As measured, unstrained CuTlSe2 (I-42d) has a volume of 24.81 Å³/atom (diffraction). PBE+D3(BJ) gives CuTlSe2 [I-42d] (-2.25% biaxial strain in the (110) plane) a volume of 25.1 Å³/atom.
PBEsol gives LiPtAgGa [F-43m] a volume of 14.8 Å³/atom.
BLYP gives MoV2NbS6 [No. 146] (remark: doubtful: it relaxed to a cell whose proportions differ from the given one's by over 8%) a volume of 18.6 Å³/atom.
When unstrained SiC (P3m1) is measured, the volume is 10.35 Å³/atom (diffraction). PBEsol gives 14H-SiC [No. 156] (ε_[11-20] = +1.6%, uniaxial) a volume of 10.5 Å³/atom.